| compound | space group | case | functional | remark | computed band gap [eV] | observed |
|---|---|---|---|---|---|---|
| cubic perovskite BaTiO3 | - | [110] axis strained uniaxially by -1.6% | GW (G0W0@PBE) | - | 3.0 | unstrained BaTiO3 (Pm-3m): band gap 3.41 eV (thermal gap from high-temperature equilibrium conductivity (above 600 C), conductivity minimum vs PO2) |
| ordered Si0.5Ge0.5 | P3m1 | - | r²SCAN | - | 0.8 | Si0.5Ge0.5 (alloy, amorphous): optical gap 1.45 eV (film, hydrogenated a-Si,Ge:H, about 50 at.% Ge, glow discharge, Tauc plot) |
| Sc3InN4 | Cmmm | - | GW (G0W0@PBE) | - | 1.7 | - |
| ordered MgSn0.5Ge0.5O3 | R3 | - | B3LYP | - | 4.2 | - |
| ordered Cd0.75Zn0.25S0.75Se0.25 | P3m1 | - | BLYP | - | 0.8 | - |
| LiFeP2O7 | P21 | - | GGA-PBEsol | not the ground state | 0.9 | optical gap 2.58 eV (single crystal, absorption edge in optical transmission) |
| manganese sulfide (MnS2) | Pa-3 | [111] axis strained uniaxially by -0.75% | GGA-PBEsol | - | 0.0 | - |
| Ge3C | P21/m | - | GGA-PBE | - | 0.0 | - |
| chalcopyrite ZnSnP2 | I-42d | [001] axis strained uniaxially by +1.5% | PBE0@PBE | - | 2.2 | unstrained ZnSnP2 (I-42d): band gap 1.62 eV |
| WMoS3Se | P3m1 | - | GW (G0W0@PBEsol) | - | 1.1 | - |
| Zr-Ta-W-Re compound Zr2Ta2WRe | C2/m | - | GGA-PBE | - | 0.0 | - |
| aluminum gallium phosphide (Al5GaP6) | P31m | - | GGA-PBEsol | - | 1.6 | - |
| ordered CdSe0.4Te0.6 | I-4m2 | [110]–[001] shear strain: +3.6% | HSE | - | 1.4 | unstrained CdSe0.4Te0.6 (alloy): band gap 1.32 eV (minimum of gap versus composition) |
| YLuO3 | R-3c | on the lattice of LaLuO3 | revPBE | - | 3.1 | - |
| Ca3AsPO8 | R3m | [11-20] axis strained uniaxially by +2% | GGA-PBEsol | - | 4.3 | - |
| ordered In0.5Ga0.5AlO3 | R3 | (0001)-plane biaxial strain: -1.2% | GW (G0W0@PBE) | - | 5.2 | - |